Computed values

When In0.2Ga0.8N (alloy, P63mc) is measured, the band gap is 2.58 eV (film, 51 nm, band-edge photoluminescence peak). AK13 predicts that the Si_N defect (next to 2 Ga and 2 In) in orthorhombic ordered In0.2Ga0.8N (Imm2, No. 44) (1 out of 15) has a calculated largest energy gap near the Fermi level of 0.595 eV and a calculated E_LUMO − E_HOMO of 0.595 eV. r²SCAN predicts that tetragonal Ba2Cu4GeSb3 (P-4m2, No. 115) has a cell length a of 4.591 angstrom and a unit-cell parameter c of 10.76 angstrom. HSE predicts that a neutral S-on-In antisite (1-fold site) in In2SiS3 (P-1) (36-atom cell) has a calculated largest energy gap near the Fermi level of 1.396 eV and a calculated E_LUMO − E_HOMO of 0.000 eV. DFT-LDA predicts that a neutral Pt vacancy in RuPtO4 (I41md) (24-atom cell, from the pure elements) (remark: doubtful: it includes the strain energy of another functional's geometry) has a formation enthalpy of 3.11 eV. PET-OMat-S (machine-learned potential) gives orthorhombic Al2MnWO8 (Cmmm, No. 65) a Voigt–Reuss–Hill shear modulus of 122.6 GPa, a polycrystalline Young's modulus (Hill) of 303.3 GPa, a VRH Poisson's ratio of 0.237, a longitudinal wave speed cL in a polycrystal of 7.827 km s⁻¹, a polycrystalline shear wave velocity of 4.597 km s⁻¹ and a Debye characteristic temperature from elastic data of 703.3 K. HSE gives Pd9Sn2Pb (P-3m1) a density of electronic states g(E) within roughly 0.4 eV on either side of the Fermi level of 0.219 states/eV per atom. r²SCAN predicts that P substituting for S in PdAsS (P213) (1 in 8) has a density of electronic states g(E) within roughly 0.4 eV on either side of the Fermi level of 0.412 states/eV per atom. r²SCAN predicts that the (100) surface of Co2Pt5Ni3 (C2/m) (16.3 Å film) has a workfunction of 4.66 eV. As measured, MnPd2Ga (L21, Fm-3m) has a formation enthalpy of -218 kJ/mol. MACE-MPA-0 (machine-learned potential) gives tetragonal MnPd2Ga (I4/mmm, No. 139) an E_form of -0.50 eV atom⁻¹. DFT-LDA predicts that a two-dimensional (2D) nanosheet of monoclinic ordered Hf0.8Ti0.2S0.2Se1.8 (Cm, No. 8) (1 ML) (remark: doubtful: the gap is so narrow that the bands may be crossed or inverted) has a calculated VBM–CBM gap of 0.13 eV. HSE gives Ag4AlGaB2S8 (C2) an orientationally averaged effective hole mass (harmonic average) of 0.865 m0 and a ΔH_mix relative to Ag2GaBS4 (I-4) and Ag2AlBS4 (I-4) of -0.033 meV atom⁻¹. HSE12 gives a tetragonal Zr2PdAl2(100) slab (P4/mbm, No. 127) (film 12.9 angstroms in thickness) a workfunction of 3.37 eV. HSE12s gives a neutral S-on-Te antisite (next to 2 Mo and 1 W) in a sheet of WMoS2Te2 (36-atom cell) (remark: doubtful) an E_vac − E_VBM of 4.85 eV. GGA-PBEsol gives tetragonal Cd4SnS5 (I4/mmm, No. 139) (remark: without LO-TO splitting) a highest phonon wavenumber at q = 0 (without LO–TO splitting) of 262 cm-1. GGA-PBEsol predicts that the As_Si defect (site 2 of 3) in orthorhombic La2Pt3NiSi4 (C222, No. 21) (1 out of 12) has a substitutional energy of 0.63 eV. r²SCAN predicts that an orthorhombic CsHO(100) slab (Pnma, No. 62) (film 8.8 angstroms in thickness) has a γ_surf of 0.25 J/m². r²SCAN predicts that a tetragonal FeCo5(110) slab (P4/mmm, No. 123) (film 10.4 angstroms in thickness) has a γ_surf of 2.49 J/m². GGA-PBEsol predicts that Rh2CuGe (Fm-3m) has a density of electronic states g(E) within roughly 0.4 eV on either side of the Fermi level of 0.443 states/eV per atom. PET-OMat-S (machine-learned potential) predicts that NiPt3Ag2Cu2Al8 (Fmm2) has a Voigt–Reuss–Hill shear modulus of 38.11 GPa, a polycrystalline Young's modulus (Hill) of 103.3 GPa, a highest zone-center phonon frequency of the computed cell of 397.8 cm-1, a ΔH_mix relative to Pt2AgCuAl4 (Pmm2) and Ni2AgCuAl4 (Pmm2) of 10.10 meV atom⁻¹, a VRH Poisson's ratio of 0.355 and a longitudinal wave speed cL in a polycrystal of 4.500 km s⁻¹. HSE03 predicts that monoclinic Ta5W5Mo2 (C2/m, No. 12) has a density of electronic states g(E) within roughly 0.4 eV on either side of the Fermi level of 0.522 states/eV per atom. r²SCAN predicts that a rhombohedral Rh3Ga2Al2(0001) slab (R-3m, No. 166) (film 6.7 angstroms in thickness) has a density of electronic states g(E) within roughly 0.2 eV on either side of the Fermi level of 0.484 states/eV per atom. r2SCAN+D4 predicts that Te substituting for As (site 3 of 3) in InGa5PAs5 (P2) (1 in 10) has a calculated largest energy gap near the Fermi level of 0.822 eV and a calculated E_LUMO − E_HOMO of 0.000 eV. GGA-PBEsol predicts that the In_Pd⁰ defect in cubic ErPd2In (Fm-3m, No. 225) (32-site supercell) has an average outward breathing displacement of the defect's nearest neighbours of 0.086 angstrom and a displacement d_max of the most displaced host atom of 0.101 angstrom. r²SCAN predicts that the V_Hg⁰ defect (site 3 of 4) in trigonal ordered Cd0.125Hg0.5Zn0.375S (P3m1, No. 156) (48-atom cell, chemical potentials of the pure elements) has a formation enthalpy of 2.46 eV. r²SCAN predicts that neutral antisite vanadium on the silicon sublattice (6-fold site) in hexagonal TaVSi (P-62m, No. 189) (27-site supercell) has an average outward breathing displacement of the defect's nearest neighbours of -0.006 angstrom and a displacement d_max of the most displaced host atom of 0.084 angstrom. DFT-LDA gives Mg substituting for Sc in Sc2Mn3Al (R-3m) (1 in 8) a density of electronic states g(E) within roughly 0.4 eV on either side of the Fermi level of 1.053 states/eV per atom. HSEsol predicts that the Cl_B defect in monoclinic tungsten monoboride (WB) (C2/c, No. 15) (1 out of 14) has a density of electronic states g(E) within roughly 0.4 eV on either side of the Fermi level of 0.278 states/eV per atom. r2SCAN+SOC predicts that the I_Te defect (next to 1 Sn, 1 Ti and 1 Zr) in monoclinic Zr2TiSnTe8 (P2/m, No. 10) (1 out of 16) (remark: doubtful: it includes the strain energy of another functional's geometry) has a substitutional energy of -0.71 eV. HSE predicts that a neutral B interstitial in MgB (R-3m) (52-atom cell, B-rich) (remark: doubtful: it includes the strain energy of another functional's geometry) has a formation enthalpy of 2.08 eV. HSE gives a neutral In vacancy (site 2 of 2) in RbScIn2Cl6 (R3) (30-atom cell) a calculated largest energy gap near the Fermi level of 1.772 eV, a calculated E_LUMO − E_HOMO of 1.206 eV, a total magnetization of the cell of 1 μ_B and a maximum site-projected spin moment of 0.385 μ_B. GGA-PBEsol predicts that the V_In⁰ defect (site 2 of 4) in triclinic ordered In0.8Al0.2P0.4As0.6 (P1, No. 1) (30-site supercell) (remark: doubtful) has a total magnetization of the cell of 0.333 μ_B and a maximum site-projected spin moment of 0.071 μ_B. In experiments on ZrS3 (P21/m), the band gap is 1.91 eV. HSE06+D3(BJ) gives ZrS3 (P21/m) a calculated VBM–CBM gap of 1.99 eV.